r2SCAN + T-matrix and Boltzmann transport gives a Sc_Al center in wurtzite aluminum nitride in P63mc (uncharged defects at 1E20/cm3, 300 K, relaxation-time approx.) (remark: this method missed its lab check) a frequency below which phonons carry 50% of the heat of 3.7 THz and a phonon mean free path Λ corresponding to a normalized cumulative thermal conductivity of 50% of 420 nm.

r2SCAN predicts that an Y_In center in ZnInGaO4 (indium gallium zinc oxide) in R3m (remark: this charge state isn't settled) has a minimum Y–O interatomic distance in charge state +1 of 2.25 Å and an off-center distance of the Y dopant, charge state +1 of 0.18 Å.

HSE06 on r2SCAN+rVV10 geometries gives orthorhombic antipolar ZrO2 (space group No. 61, Pbca) containing tin on 3.12% of its cation sites (cell and ions relaxed to zero stress, single Zr31SnO64 SQS cell) (remark: not checked against measurements) a relative energy with respect to the ferroelectric Pca2_1 phase of -5.9 meV per formula unit.

PBEsol on r2SCAN+rVV10 geometries gives S_N substitutional defect at the 180° DW on (11-20) in wz-AlN (armchair polarity inversion boundary, +1 charge state, one defect for every 107 Å² of boundary) (remark: not checked against measurements; uncorrected for its images' field, which can attract the wall) an E_b to the domain wall (positive if attractive) of 0.036 eV and an absolute difference in defect energy between the two domains of 0.000 eV.

HSE06 ΔSCF on r2SCAN+rVV10 geometries gives a Cl atom (in BCl2; bonded to B) of reacted BCl3 (split into BCl2 (on N and Si) and Cl (on Si)) on clean β-Si3N4(0001) surface (adsorbate coverage of 0.67 per nm²) (remark: its lab check passed, but had no case like this; the surface is metastable, as it has a lower form; other products may be lower) a Cl 2p3/2 core ionization energy (relative to the vacuum level of the surface with no adsorbate, calibrated using one experimental peak) of 206.32 eV.

ωB97X-D3(BJ) predicts that gaseous i-C3F7⁻ (singlet, anion of: heptafluoroisopropyl radical) has a ZPE of 0.955 eV.

HSE06 + Boltzmann transport with a constant mean free path predicts that RhB (rhodium monoboride) in P63/mmc (geometry optimized at the r²SCAN level) (remark: not checked against measurements) has a transverse ordinary magnetoresistance Δρ/ρ_0 (three-axis mean, B × mean free path = 100 T·nm) of 0.44 %, a transverse ordinary magnetoresistance Δρ/ρ_0 (three-axis mean, B × mean free path = 1000 T·nm) of 30 %, a longitudinal orbital MR (three-axis average, field × mean free path = 100 T nm) of 0.19 % and a longitudinal orbital MR (three-axis average, field × mean free path = 1000 T nm) of 12 %.

RPBE gives diffusion of Ru atoms in bulk Ru (remark: the same calculation in r2SCAN missed its lab check) a Ru vacancy formation energy of 2.72 eV and a formation energy E_f of the Ru self-interstitial defect of 8.13 eV.

r2SCAN+rVV10 gives tricarbonyl(trimethylenemethane)ruthenium adsorbed on a full inhibitor layer of butanoic acid (bound by nPrCOOH + OH* → C4H7O2* + H2O; 0.7 per nm²) on methylated amorphous SiO2 with 2.8 Si-CH3/nm² and 1.4 OH/nm² (model of SiOCH) (A = 1.45 nm² per cell) (remark: not checked against measurements; one patch of a glass that a learned potential made; the slab may have a lower form) a molecular adsorption energy (negative if bound) of -0.57 eV.

RPBE on rescaled r2SCAN geometries predicts that a free-standing 0.47 nm diameter [110] nanowire of NiSi2 in Fm-3m (5 atoms per repeat, as Ni2Si3, 300 K, current along the wire) (remark: not checked against measurements; its moments gain little, and may vanish with more k-points) has a Sharvin conductance of 2.59 G₀, an area-normalized ballistic conductance of 1.14 ×10¹⁵ S/m², a ratio of ballistic conductance per cross-sectional area to that of the bulk of 1.91, a CRTA conductivity divided by the bulk value at identical τ of 1.36 and a ratio of majority-spin to total ballistic conductance of 26 %.

rev-vdW-DF2//r2SCAN+rVV10 predicts that the removal of one surface atom as AgBr(g) on silver (100) surface, bare before adsorption, with 9.0 × 10¹⁴ Br atoms/cm² adsorbed (surface area of 1.33 nm² per cell) (remark: not checked against measurements; a rebuilt layer, which a real surface needn't reach; an upper bound) has a lowest removal energy found among the sites, with any ligands supplied by the surface of 2.04 eV.

B3LYP-D4/C-PCM gives the fourth transition state in the aqueous cleavage of the Si-N bond of Si(NH2)2F-NHSiH3 (a cluster model of silicon nitride) by H3PO4 (3 further explicit waters, etchant at 1 mol/L, associative path; at this point: 3 H transfers) a Si-N bond distance (bond to the leaving group) of 1.825 Å and a magnitude of the imaginary vibrational frequency of 575 cm^-1.

transition-state theory on r2SCAN+rVV10 (no better than guessing on published processes) gives the initial uptake of HfCl4 after the inhibitor butanethiol (100 Pa; a full layer wherever it stays) on bare TiN(100) versus amorphous SiO2 with 4.1 OH per nm² (precursor at 10 Pa) (remark: this method missed its lab check on sticking probabilities; first steps on ideal surfaces, not a film's selectivity; one patch of a glass that a learned potential made; the slab has a lower form; this approach missed its lab check on selectivity; uptake on TiN(100) is rough) a base-10 logarithm of the TiN(100)-to-SiO2 uptake rate ratio at 150 °C of -31.6, a base-10 logarithm of the TiN(100)-to-SiO2 uptake rate ratio at 250 °C of -26.5 and a base-10 logarithm of the TiN(100)-to-SiO2 uptake rate ratio at 350 °C of -23.0.

scalar-relativistic Hartree-Fock predicts that an isolated pair of neutral Cu and Sb atoms (lowest electronic state found, classical scattering by the repulsive part of the potential, by centre-of-mass energy) (remark: not checked against measurements) has a σ_MT(E = 100 eV) of 4.40 Å², a σ_MT(E = 300 eV) of 2.84 Å², a σ_MT(E = 1000 eV) of 1.55 Å² and a σ_MT(E = 3000 eV) of 0.817 Å².

scalar-relativistic ωB97M-V gives an isolated Y⁰–Hg⁰ atom pair (lowest-energy state found, zero impact parameter, as a function of c.m. collision energy) (remark: not checked against measurements) a classical turning point at 1000 eV of 0.728 Å and a classical turning point at 3000 eV of 0.530 Å.

r2SCAN+rVV10 gives the band of the symmetric Si-C stretch of CH3 bonded to Si (mixed with the motion of the slab's own bonds; one mode per cell) at the reacting site after the step SiMe3(NMe2) → SiMe3* + NMe2* on clean (0001) face of α-phase Al2O3 (in-plane cell area of 1.4 nm²) (remark: such values missed their lab check in r2SCAN+rVV10; the product may have lower forms) a band position (harmonic approximation) of 659 cm^-1.

r2SCAN-D4//ωB97X-D3(BJ) gives the gas-phase ion-pair formation e⁻ + Fe(CO)4(SMe2) → Fe(CO)4⁻ + Me2S⁺ + e⁻ (remark: not checked against measurements; the double hybrid and the other functionals disagree) a thermodynamic threshold energy at 0 K of 7.23 eV.

harmonic transition-state theory on r2SCAN+rVV10//rev-vdW-DF2 predicts that the reaction Mo(acac)2* + O* → Mo(acac)* + CH3C(O)2CHC(CH3)O* on Mo(321) (acac: acetylacetonate) (remark: the same calculation in rev-vdW-DF2 missed its lab check on barriers; a much lower path may exist; only an estimate, as no saddle converged) has a log10(k_f/s⁻¹) at 200 °C, per site at unit coverages of -12.6, a log10(k_f/s⁻¹) at 300 °C, per site at unit coverages of -7.9, a log10(k_f/s⁻¹) at 400 °C, per site at unit coverages of -4.6 and a log₁₀(k_−1/s⁻¹), reverse step, per site with θ = 1 for each reacting adsorbate, T = 300 °C of -3.7.

r2SCAN+rVV10//rev-vdW-DF2 predicts that the dissociation of Mo(NH2)(HI)I* into Mo(NH2)I* and HI* on Mo/N-terminated β-Mo2N(001) (remark: the same calculation in rev-vdW-DF2 missed its lab check) has an activation energy from the adsorbed reactant of 0.35 eV.

ωB97M-V without VV10//ωB97X-D3(BJ) gives gaseous Fe(acac)2 (name: bis(acetylacetonato)iron) (remark: not checked against measurements) a mean static electronic polarisability of 25.3 Å³.

LDA on r2SCAN+rVV10 geometries predicts that a shorted capacitor of wurtzite Al0.67Sc0.33N (0001) on Ti-ended TiN(111) and under Al(111) (8 cation planes thick, ordered alloy with zigzag chains of the rarer cation, rock-salt TiN and fcc Al strained to fit the film, abrupt single-domain model, polarized toward the top interface) (remark: the same calculation in HSE06 missed its lab check; the bottom electrode is strained by up to 5.6%) has an n-type Schottky barrier with polarisation pointing away from the interface of 0.44 eV, a Φ_n (P pointing toward the interface) of 0.77 eV, a Φ_p (P pointing away from the interface) of 2.34 eV and a depth of the valence-band maximum below the electrode Fermi level (P toward the interface) of 2.01 eV.

r2SCAN on PBEsol geometries predicts that randomly placed Os vacancies in OsAl in Pm-3m (6.1 per 100 lattice sites, or 12% of the Os sites) has an approximate Al share of the projected DOS at the Fermi level of 1 % and an approximate Os share of the projected DOS at the Fermi level of 99 %.

PBE0-D3(BJ)//ωB97X-D3(BJ) predicts that the gas-phase dissociation PhNHMe → C6H6N (SMILES [NH]c1ccccc1) + CH3 (parent molecule: N-methylaniline) (remark: not checked against measurements) has a dissociation energy at 0 K of 3.05 eV.

transition-state theory on optB88-vdW//r2SCAN+rVV10 predicts that the reaction [C5H9O2]* + MoCl5 → Cl* + [C5H9O2]MoCl4* at a full inhibitor layer of pivalic acid (bound by tBuCOOH → C5H9O2* + ½ H2; 3.9 per nm²) on clean (100)-oriented TiN surface (1.78 nm² slab cell, gas phase at 10 Pa) (remark: not checked against measurements; each molecule is taken to wait as the bound ion; from a constrained structure, not a true saddle; the adsorbed precursor is ionized, so this holds only at about one per cell; the reference layer relaxed to a lower form; with estimated vibrations) has a log10 of the forward rate constant from the adsorbed state (s⁻¹) at 400 °C of -18.3.

r2SCAN+rVV10 gives bis(2,4-dimethylpentadienyl)ruthenium adsorbed on a-MoO3 with 4.1 OH/nm² (Mo native oxide model) (A = 1.46 nm² per cell) (remark: not checked against measurements; a structure isn't fully relaxed; includes a surface proton's move; its electronic state is in doubt; one patch of a glass that a learned potential made) a molecular adsorption energy (negative if bound) of -1.65 eV.

r2SCAN predicts that L12 Rh3Sc has a cell parameter a of 3.897 Å. Experimentally, Rh3Sc (Pm-3m) has a = 3.903 Å (polycrystal).

r2SCAN on PBEsol geometries predicts that randomly distributed Pd vacancies in Pd2Si (palladium silicide) in P-62m (5.8 defects per 100 lattice sites, i.e. 9% of the Pd sublattice) (remark: a cell changed shape, which a film might not allow) has an approximate Si share of the projected DOS at the Fermi level of 17 % and an approximate Pd share of the projected DOS at the Fermi level of 83 %.

r2SCAN predicts that an In atom (neighbours O at 2.02, 2.07, 2.08, 2.22 and 2.33 Å; nearest metal Zn at 2.99 Å; 2.72 Å from the defect) at interstitial H (charge +1; as a hydroxyl; nearest metals In at 2.6 Å, In at 2.7 Å, In at 2.7 Å, Zn at 2.9 Å and Ga at 3.0 Å) in amorphous In-Ga-Zn oxide (In:Ga:Zn = 3:1:2) (remark: such values missed their lab check, which had only other elements; a learned potential made the glass; the structure isn't a minimum in HSE06) has a ¹¹⁵In NMR quadrupolar coupling parameter C_Q of 195 MHz and a quadrupolar asymmetry parameter η_Q of 0.70.

HSE06 predicts that a Zr_i center in BN (boron nitride) in F-43m (in the lowest-energy configuration along its migration path) (remark: not checked against measurements) has a lowest principal value of the defect elastic dipole, q = +2, Fermi energy at the valence-band maximum (expansion positive) of 50.3 eV, an intermediate principal component of the defect elastic dipole in charge state +2, Fermi energy at the valence-band maximum, positive for a defect that expands the host of 62.2 eV and a largest elastic dipole eigenvalue at charge +2, Fermi energy at the valence-band maximum (positive if the lattice expands) of 90.0 eV.

r2SCAN-D4//ωB97X-D3(BJ) gives the gas-phase dissociative ionization e⁻ + GeMe3I → GeMe2I + CH3⁺ + 2 e⁻ (remark: not checked against measurements) a thermodynamic threshold energy at 0 K of 13.20 eV.

r2SCAN predicts that interstitial H in amorphous In-Zn-O with an In/Zn atomic ratio of 2/1 (-1 charge state, H coordinated by three In (1.83, 2.08, 2.37 Å) and 2.42 Å from the closest O) (remark: a learned potential made the glass; this method's wavenumbers just missed their lab check) has a frequency of the highest harmonic H mode of 1396 cm^-1 and a net Bader charge of H of -0.44 e.

one-shot HSE06 on r2SCAN+rVV10 orbitals and geometries predicts that a free-standing (010) slab of polar orthorhombic (Pca21) HfO2 with 6 cation layers (polar c axis, coverage of 2 HCl per 26 Å² on each face) (remark: not checked against measurements) has a surface energy (mean of both faces, relative to the crystal and free HCl at 0 K) of -0.1 J m⁻², an excess energy over the bulk monoclinic (P21/c) polymorph and free HCl molecules at 0 K of 35.1 meV per cation, a bulk energy of the parent phase with respect to monoclinic P21/c bulk of 71.9 meV per cation and an energy of adsorption on the initially bare film, per HCl (negative when energetically favoured) of -1.699 eV.